trigonal InGaAlN$_{3}$ in #156 | SevenNet-l3i5 (machine-learned potential) (remark: without LO-TO splitting) | highest phonon wavenumber at q = 0 (without LO–TO splitting): 708 1/cm
anatase TiO2 in I41/amd, -1% biaxial strain in the (110) plane | Buckingham (force field) (remark: without LO-TO splitting) | highest phonon wavenumber at q = 0 (without LO–TO splitting): 836 1/cm [observed: unstrained TiO2 (anatase, I41/amd): highest zone-centre phonon = 639 cm⁻¹ (powder, Raman)]